Calculated properties

CaYPt2 in P4/mmm, uniaxial strain ∥ [001]: +1.5% by r²SCAN -> N(E) within ~0.2 eV of EF 0.427 states/eV per atom, E_strain 1.468 meV/atom, applied uniaxial stress (σ > 0 for tension) 1.452 GPa
YBiO2S in P3m1 by MACE-MPA-0+D3(BJ) (machine-learned potential) -> formation energy from the elements -2.27 eV per atom
M'-GdTaO4, ε_biax = +2% in the (001) plane, all other strains zero by r2SCAN0 -> magnetic moment 1.17 Bohr magnetons per atom [experimental value: unstrained GdTaO4 (C2/c): saturation moment per atom = 1.147 μB (powder, saturating magnetisation at 2 K and 9 T)]
Zr2Ru3Si in R-3m by GGA-PBEsol -> stiffness matrix element C33 321.8 GPa, stiffness matrix element C44 50.98 GPa, polarization-averaged intraband plasma energy 3.805 eV, ωp (basal plane) 3.384 eV, Drude ħω_p (c-axis component) 4.531 eV, ρ0λ averaged over transport directions 11.15 10⁻¹⁶ Ω m²
GaSi5 in P-3m1 by DFT-LDA -> N(E) within ~0.2 eV of EF 0.445 states/eV per atom
Rb2Au6Se3S in Cm by GGA-PBEsol -> electron effective mass 0.32 m_0
In4AlN5 in R3m by optPBE-vdW -> min. optical phonon freq. at Γ (imag. as negative) 54.12 cm⁻¹
ZrNi4In in F-43m by MS-B86bl -> atomic volume 13.5 Å³/atom
Mo2CrS2Se4 in P3m1 by r2SCAN+rVV10 (remark: not the ground state; doubtful) -> unit-cell parameter a 3.224 Å, c 19.72 Å, mass per unit volume 5.836 g/cm3, mean nearest-neighbour distance 2.453 Å, smallest first-neighbour distance of molybdenum 2.511 Å, longest Mo–neighbour distance in the first coordination sphere 2.512 Å
In5As3SO2 in Pmm2, +1.6% strain along [100], no Poisson relaxation by PET-OMat-S (machine-learned potential) (remark: without LO-TO splitting) -> maximum zone-center phonon frequency (no LO-TO splitting) 466 cm⁻¹
CuGeF6 in P-1, ε_biax = -1% in the (001) plane by HSE (remark: without LO-TO splitting) -> maximum zone-center phonon frequency (no LO-TO splitting) 673 cm⁻¹
Sn3PbSi2 in Imm2, +1.2% biaxial strain in the (100) plane by PET-OMat-S (machine-learned potential) (remark: without LO-TO splitting) -> maximum zone-center phonon frequency (no LO-TO splitting) 305 cm⁻¹
Y6Ge3Se2S in C2/m by HSE -> atomic volume 24.5 Å³/atom
vulcanite CuTe, ε_biax = +3% in the (001) plane by rVV10 -> N(E) within ~0.2 eV of EF 0.481 states/eV per atom, ⟨vF⟩ 5.585 10⁵ m/s, mean in-plane stress σ∥ (positive = tensile) 1.643 GPa
HgScOSe in C2/m by HSE -> computed E_gap 1.42 eV
Fe3Al in Fm-3m, +1% biaxial strain in the (001) plane by TASK -> N(E) within ~0.2 eV of EF 0.670 states/eV per atom, ⟨vF⟩ 3.938 10⁵ m/s, spin polarization ratio near the Fermi energy -57.52 %, largest atomic spin magnetic moment 2.696 Bohr magnetons [experimental value: unstrained Fe3Al (Fm-3m): ordered moment = 1.46 μB (for Fe, Fe II site, average)]
NbRh3 in Pm-3m by DFT-LDA -> atomic volume 14.0 Å³/atom [experimental value: volume = 14.34 Å³/atom (diffraction)]
Ti6Ga2C in P-62m by MACE-MPA-0 (machine-learned potential) -> formation energy from the elements -0.43 eV per atom
MgHg2ZnSe4 in P-42m by r²SCAN -> atomic volume 26.9 Å³/atom
BaSbSi in P-6m2, in the unit cell of BaGeSi by r²SCAN -> N(E) within ~0.2 eV of EF 0.444 states/eV per atom, polarization-averaged intraband plasma energy 5.823 eV, ωp (basal plane) 6.778 eV, Drude ħω_p (c-axis component) 3.139 eV, ρ0λ averaged over transport directions 13.66 10⁻¹⁶ Ω m², (ρλ)_ab 10.50 10⁻¹⁶ Ω m²
YHf2N3 in P-3m1, uniaxial strain ∥ [0001]: -1% by r2SCAN+D3(BJ)-ATM -> atomic volume 12.3 Å³/atom
thortveitite-type Sc2Ge2O7, ε_biax = +1.5% in the (100) plane, all other strains zero by DSH+SOC -> computed Eg^dir 7.811 eV
Li5Ni in P-62m by GGA-PBEsol -> atomic volume 15.1 Å³/atom
GaBAsSb in Cc by HSE -> computed E_gap 0.82 eV